Calculated properties

Task: estimate the PBE result for Pt in Fm-3m.
Answer: electronic DOS in a window of about ±0.2 eV centered on the Fermi energy 1.908 states/eV per atom, mean Fermi speed 4.034 10⁵ m/s, G_Hill 53.15 GPa, E_VRH 148.7 GPa, elastic stiffness constant C11 301.4 GPa and elastic stiffness constant C12 218.3 GPa
Experiment gives it a shear modulus of 61 GPa (fcc), a Young's modulus of 167 GPa (thin rod), a C11 of 346.7 GPa (fcc, 298 K) and a C12 of 250.7 GPa (single crystal, 300 K).

Q: What does r2SCAN give for AuAg2CuIn12 in Pmm2 ((100) in-plane biaxial strain of -1.6%)?
A: The electronic DOS in a window of about ±0.4 eV centered on the Fermi energy is 0.318 states/eV per atom and the average in-plane stress (tensile positive) is -1.206 GPa.

Q: What does PET-OMat-S (machine-learned potential) give for Pd2MnPt3Ni2 in Cmmm?
A: The G_Hill is 67.11 GPa, the E_VRH is 176.6 GPa, the Voigt-Reuss-Hill Poisson ratio ν_VRH is 0.316, the vL (polycrystal) is 4.188 km/s, the shear sound speed (polycrystalline) is 2.174 km/s and the Debye characteristic temperature from elastic data is 299.2 K.

Task: estimate the PBE result for ordered Zr0.25Ti0.75O2 in P-4m2 (at a pressure of 12 GPa).
Answer: a 3.816 Å, c 9.598 Å, calculated density 4.311 g/cm^3 and nearest-neighbor distance averaged over all atoms 1.945 Å

Q: What does PET-OMat-S (machine-learned potential) give for MgPbBi2 in P4/mmm?
A: The lowest q = 0 optical phonon frequency ν_opt (minus sign if imaginary) is 20.58 1/cm.

Q: What does PBE give for ZrSiGe2 in P3m1?
A: The E_form is 0.3 eV atom⁻¹.

Q: What does r2SCAN+rVV10 give for cubic PdSe2 ((001) in-plane biaxial strain of +4.5%)?
A: The calculated energy band gap is 0.0 eV.
As measured, unstrained PdSe2 (layered pentagonal, Pbca) has a band gap of 0.5 eV (optical transmission and reflection).

Q: What does PBE give for InGaAlSb3 in P3m1 (+2% uniaxial strain along [1-100], other dimensions held)?
A: The strain energy per atom is 2.970 meV/atom and the σ (uniaxial, tension positive) is 1.471 GPa.

Q: What does SCAN give for Cu3S4 in Fd-3m (remark: doubtful: it includes the strain energy of another functional's geometry)?
A: The E_form is -0.1 eV atom⁻¹.

Task: estimate the PBE0@PBE result for SnPtS4 in C2/m ((100) in-plane biaxial strain of -2%).
Answer: calculated direct gap Eg,dir 2.722 eV

Q: What does PET-MAD-S 1.6 (machine-learned potential) give for Pt3Ag in Pm-3m (on the lattice of Pt3Zn)?
A: The vL (polycrystal) is 4.184 km/s, the shear sound speed (polycrystalline) is 1.853 km/s and the Debye characteristic temperature from elastic data is 253.7 K.

Q: What does PBE give for GaAl2N3 in P-3m1 ((0001) in-plane biaxial strain of +2.4%)?
A: The atomic volume is 9 Å³/atom.

Task: estimate the PBEsol result for Al2GeO5 in Pnma.
Answer: E_form -2.6 eV atom⁻¹

Q: What does GFN1-xTB (tight binding) give for 10H-SiC in P3m1 (at a pressure of 10 GPa)?
A: The hole effective mass (harmonic mean over directions) is 1.061 m_e.
As measured, SiC (6H, P63mc) has a hole mass of 1 m_e (p-type, Hall measurements).

Q: What does PBE+D3(BJ) give for ordered W0.5Mo0.5S2 in P-6m2 ((0001) in-plane biaxial strain of +1.5%)?
A: The a is 3.198 Å, the c is 12.04 Å, the calculated density is 6.356 g/cm^3, the nearest-neighbor distance averaged over all atoms is 2.414 Å, the d_min(Mo–first shell) is 2.410 Å and the longest Mo–neighbour distance in the first coordination sphere is 2.410 Å.

Q: What does LDA give for CdCl2 in R-3m ((0001) in-plane biaxial strain of +1.5%)?
A: The atomic volume is 24 Å³/atom.
Experimentally, unstrained CdCl2 (R-3m) has a volume of 24.94 Å³/atom (diffraction).

Q: What does AM05 give for PtNiGeSi in P21/m (+3% uniaxial strain along [010])?
A: The electronic DOS in a window of about ±0.2 eV centered on the Fermi energy is 0.375 states/eV per atom, the strain energy per atom is 4.201 meV/atom and the σ (uniaxial, tension positive) is 3.190 GPa.

Task: estimate the LAK result for HfGeSi2O8 in P2 (constrained to the HfSnSi2O8 lattice).
Answer: calculated direct gap Eg,dir 4.010 eV

Task: estimate the PET-OMat-S (machine-learned potential) result for BaNdV2O5 in P4/mmm.
Answer: bulk elastic modulus 130 GPa

Task: estimate the LDA result for VSTe in R3m (at a pressure of 2 GPa) (remark: doubtful).
Answer: atomic volume 19 Å³/atom

Q: What does PBE+D3(BJ) give for VPt3Se8 in P-3m1 (+2% uniaxial deformation along [1-100], cell otherwise fixed)?
A: The nearest-neighbor distance averaged over all atoms is 2.525 Å, the d_min(Pt–first shell) is 2.511 Å and the longest Pt–neighbour distance in the first coordination sphere is 2.544 Å.

Task: estimate the PBEsol result for TaVO5 in Cm (+4.5% uniaxial deformation along [100], cell otherwise fixed) (remark: doubtful).
Answer: me* 4.41 m_e

Task: estimate the AM05 result for a sheet of Hf3Se5S (+2.4% equibiaxial in-plane strain).
Answer: E_vac − E_CBM 4.9 eV

Task: estimate the PBE result for BaZrIn3Sn3 in P4mm (constrained to the CaZrIn3Sn3 lattice).
Answer: electronic DOS in a window of about ±0.2 eV centered on the Fermi energy 0.496 states/eV per atom

Task: estimate the r2SCAN result for AuIn4 in Ccce (+1.5% [001]/[010] shear strain).
Answer: nearest-neighbor distance averaged over all atoms 2.859 Å, d_min(Au–first shell) 2.859 Å and longest Au–neighbour distance in the first coordination sphere 2.861 Å

Q: What does PBE+U give for Cu3NiO3 in R-3c?
A: The largest local magnetic moment (spin contribution) is 1.680 μ_B.

Task: estimate the PBE result for Sb2PAs in R3m (remark: doubtful).
Answer: mean Fermi speed 3.527 10⁵ m/s

Q: What does PBEsol give for Mo2N in R-3m (+1.12% [0001]/[1-100] shear strain)?
A: The electronic DOS in a window of about ±0.2 eV centered on the Fermi energy is 0.561 states/eV per atom, the mean Fermi speed is 4.157 10⁵ m/s, the strain energy per atom is 0.519 meV/atom and the shearing stress (τ) is 1.316 GPa.

Task: estimate the PBE result for CaTaNb2O6 in Amm2 ((100) in-plane biaxial strain of -4.5%).
Answer: electronic DOS in a window of about ±0.2 eV centered on the Fermi energy 0.443 states/eV per atom

Q: What does PBE give for TiRu2Cu in P4/mmm (remark: doubtful: it includes the strain energy of another functional's geometry)?
A: The E_form is -0.1 eV atom⁻¹.

Q: What does PBEsol give for a sheet of ordered In0.5Ga0.5S (remark: doubtful)?
A: The hole effective mass (harmonic mean over directions) is 4.030 m_e.

Q: What does WC give for ordered Hf0.5Zr0.5O2 in P-4m2?
A: The calculated energy band gap is 4.2 eV.